First-principles data

Crystal  Space group  Functional  Remark  Result  expt.
La4Zn2TaVO12  P-1  r²SCAN+U  the magnetic order is undecided  largest local moment 1.50 μ_B; magnetization 0.09 T; energy by which FM order is favored over the best competing order 0.0 meV per magnetic atom  -
lithium manganese tin oxide Li2MnSnO4  P4122  r²SCAN+U  -  largest local moment 4.19 μ_B; magnetization 0.00 T; energy by which FM order is favored over the best competing order -30 meV per magnetic atom  -
silver chromium chloride Ag6CrCl8  I4/mmm  DFT-r2SCAN  the magnetic order is undecided  largest local moment 3.46 μ_B; magnetization 0.14 T; energy by which FM order is favored over the best competing order 0.0 meV per magnetic atom  -
Gd3Si6N11  P4bm  DFT-r2SCAN  the magnetic order is undecided  largest local moment 6.92 μ_B; magnetization 0.34 T; energy by which FM order is favored over the best competing order -1 meV per magnetic atom  -
strontium chromium fluoride SrCrF4  I4/mcm  r²SCAN+rVV10  the magnetic order is undecided  largest local moment 3.03 μ_B; magnetization 0.54 T; energy by which FM order is favored over the best competing order 0.0 meV per magnetic atom  -
magnesium zinc vanadium selenide Mg11Zn4VSe16  I4/mmm  DFT-r2SCAN  -  largest local moment 2.45 μ_B; magnetization 0.05 T; unsigned degree of spin polarisation at E_F 88 %; energy by which FM order is favored over the best competing order 6 meV per magnetic atom  -
yttrium niobium selenide YNb4Se8  P63/mmc  r²SCAN+rVV10  the magnetic order is undecided  largest local moment 0.10 μ_B; magnetization 0.02 T; unsigned degree of spin polarisation at E_F 22 %; energy by which FM order is favored over the best competing order 2 meV per magnetic atom  -
lead cobalt fluoride PbCo7F16  C2  r²SCAN+U  the magnetic order is undecided  largest local moment 2.69 μ_B; magnetization 0.13 T; energy by which FM order is favored over the best competing order -13 meV per magnetic atom  -
intermetallic Fe2Au  I4/mmm  DFT-r2SCAN  -  largest local moment 3.09 μ_B; magnetization 0.00 T; unsigned degree of spin polarisation at E_F 0.00 %; energy by which FM order is favored over the best competing order -5 meV per magnetic atom  -
Co3Au2HgSn2  Fmmm  DFT-r2SCAN  -  largest local moment 1.84 μ_B; magnetization 0.39 T; unsigned degree of spin polarisation at E_F 37 %; energy by which FM order is favored over the best competing order 4 meV per magnetic atom  -
hafnium zinc nitride Hf6Zn6N  Fd-3m  DFT-r2SCAN  the magnetic order is undecided  largest local moment 0.07 μ_B; magnetization 0.07 T; unsigned degree of spin polarisation at E_F 22 %; energy by which FM order is favored over the best competing order 2 meV per magnetic atom  -
Co3Al3Si  R-3m  DFT-r2SCAN  -  largest local moment 0.51 μ_B; magnetization 0.19 T; unsigned degree of spin polarisation at E_F 20 %; energy by which FM order is favored over the best competing order 12 meV per magnetic atom  -
WRe2Co  Cmcm  DFT-r2SCAN  the magnetic order is undecided  largest local moment 1.11 μ_B; magnetization 0.20 T; unsigned degree of spin polarisation at E_F 24 %; energy by which FM order is favored over the best competing order 3 meV per magnetic atom  -
ytterbium cobalt silicide YbCo2Si2  I4/mmm  DFT-r2SCAN  the magnetic order is undecided  largest local moment 0.34 μ_B; magnetization 0.05 T; unsigned degree of spin polarisation at E_F 52 %; energy by which FM order is favored over the best competing order 1 meV per magnetic atom  saturation moment per atom = 0.28 μB (in a saturating field, along a, 0.05 K, Faraday magnetometry)
Sr6Mn2TiGe3O18  Cmmm  DFT-r2SCAN  -  largest local moment 2.41 μ_B; magnetization 0.00 T; energy by which FM order is favored over the best competing order -44 meV per magnetic atom  -
6H-BaFeO3  -  r²SCAN+U  the magnetic order is undecided  largest local moment 3.80 μ_B; magnetization 0.00 T; unsigned degree of spin polarisation at E_F 0.00 %; energy by which FM order is favored over the best competing order -7 meV per magnetic atom  BaFeO3 (cubic perovskite, Pm-3m): saturation moment per atom = 0.7 μB (powder, in a saturating field, magnetisation)
barium cobalt arsenide BaCo10As6  Pnma  DFT-r2SCAN  -  largest local moment 1.65 μ_B; magnetization 0.00 T; unsigned degree of spin polarisation at E_F 0.00 %; energy by which FM order is favored over the best competing order -6 meV per magnetic atom  -
terbium lutetium iron silicide TbLu3Fe4Si8  Pmm2  DFT-r2SCAN  4f moments left out  largest local moment 2.57 μ_B; magnetization 0.00 T; unsigned degree of spin polarisation at E_F 1 %; energy by which FM order is favored over the best competing order -8 meV per magnetic atom  -
RhV3S4  C2/m  DFT-r2SCAN  -  largest local moment 2.24 μ_B; magnetization 0.00 T  -
intermetallic Co3Ga7  Im-3m  DFT-r2SCAN  -  largest local moment 1.12 μ_B; magnetization 0.00 T; unsigned degree of spin polarisation at E_F 0.00 %; energy by which FM order is favored over the best competing order -17 meV per magnetic atom  -
intermetallic Fe6AlSn  P4/mmm  DFT-r2SCAN  -  largest local moment 2.74 μ_B; magnetization 1.71 T; unsigned degree of spin polarisation at E_F 33 %; energy by which FM order is favored over the best competing order 64 meV per magnetic atom  -
MgCoCrO4  P4122  DFT-r2SCAN  -  largest local moment 2.70 μ_B; magnetization 0.16 T; energy by which FM order is favored over the best competing order -207 meV per magnetic atom  -
Mg2TiO2N  I4/mmm  r²SCAN+rVV10  -  largest local moment 0.32 μ_B; magnetization 0.00 T; unsigned degree of spin polarisation at E_F 0.00 %; energy by which FM order is favored over the best competing order -14 meV per magnetic atom  -
cesium nickel palladium sulfide CsNi6Pd9S2  P-3  DFT-r2SCAN  the magnetic order is undecided  largest local moment 0.95 μ_B; magnetization 0.29 T; unsigned degree of spin polarisation at E_F 47 %; energy by which FM order is favored over the best competing order 0.0 meV per magnetic atom  -